Calculated properties

* SnGe2Te3 (Immm): WC volume per atom 28.4 Å3/atom
* PtMg2O4 (Imma), uniaxial [001] strain of -2.25%: DFT (LDA) CBM effective mass 0.72 m0
* AlGaO3 (Pm-3m), in the unit cell of InAlO3: DFT-PBEsol electronic DOS in a window of about ±0.2 eV centered on the Fermi energy 0.439 states/eV per atom, Voigt–Reuss–Hill shear modulus 63.57 GPa, Young's modulus (Voigt–Reuss–Hill average) 168.2 GPa, elastic constant C11 250.3 GPa, elastic constant C12 113.0 GPa, elastic constant C44 60.39 GPa
* cubic perovskite MoCaO3, under 12 GPa pressure: PW91 volume per atom 11.6 Å3/atom; vs measured: MoCaO3 (Pnma) at ambient pressure: volume 11.84 Å³/atom (diffraction)
* SnZr2HfO8 (Pmm2): MACE-MPA-0 (machine-learned potential) volume per atom 11.6 Å3/atom
* TiHfCN (R-3m), +2% uniaxial strain along [11-20]: PET-OMAD-S (machine-learned potential) volume per atom 10.9 Å3/atom
* Cu4In3Sn (Pmm2): MACE-MPA-0 (machine-learned potential) volume per atom 18.3 Å3/atom
* TiSiC2 (P-4m2): rVV10 hole eff. mass (directional harmonic avg.) 1.226 m0
* Sr2Li2CTe (Pmn21), uniaxial [100] strain of +0.8%: DFT-PBEsol CBM effective mass 0.20 m0
* TaGe (F-43m): DFT-PBE (remark: doubtful: the cell is unstable against strain in DFT) elastic constant C11 96.40 GPa, elastic constant C12 83.22 GPa, elastic constant C44 -11.74 GPa
* NaLiNb2O6 (R3): DFT-PBE volume per atom 11.8 Å3/atom
* Na2Li2SSe (R3m): DFT-PBE calculated energy band gap 2.64 eV
* ReMoS6 (P4/m), under 8 GPa pressure: DFT-PBEsol lattice parameter a 5.842 Å, cell length c 4.481 Å, D_calc 5.152 g/cc, mean NN distance 2.150 Å, shortest Mo–X distance (X in the first shell) 2.241 Å, distance from molybdenum to the furthest atom in its first coordination sphere 2.308 Å
* tantalum dioxide (TaO2), 2D sheet: DFT-PBEsol work function Φ 5.22 eV
* NbTaHf2C4 (C2/m), +2.25% [010]/[100] shear strain: DFT-r2SCAN electronic DOS in a window of about ±0.4 eV centered on the Fermi energy 0.277 states/eV per atom, E(ε) − E(0) 4.114 meV/atom, tangential stress 5.013 GPa
* Co8Si3Ge (Pm), spins ferromagnetic: DFT-PBE volume per atom 10.9 Å3/atom
* WMoO5 (Cmmm): DFT-PBEsol calculated energy band gap 0.00 eV
* InScN2 (R-3m): PET-OMat-S (machine-learned potential) elastic constant C44 74.46 GPa
* NbTaSe5 (Cm): DFT-PBE hole eff. mass (directional harmonic avg.) 1.141 m0
* Ga2TiScO6 (R3), in the unit cell of ScAlGa2O6: DFT-PBEsol mean NN distance 1.923 Å, avg. NN distance at the Ti site (6 neighbors) 2.015 Å
* GaIn3P4 (I-43m): PET-MAD-S 1.6 (machine-learned potential) frequency of the lowest Γ-point optical mode (negative values denote imaginary frequencies) 21.83 cm-1
* ReSn2WS8 (P3m1): PBE+D3(BJ) volume per atom 19.6 Å3/atom
* wurtzite gallium arsenide (P63mc), (0001) plane strained biaxially by +1.2%: PET-OMat-S+D3(BJ) (machine-learned potential) volume per atom 23.4 Å3/atom; vs measured: unstrained GaAs (F-43m): volume 22.59 Å³/atom (diffraction)
* BiIn3Au8 (P-6m2): DFT-PBE volume per atom 20.6 Å3/atom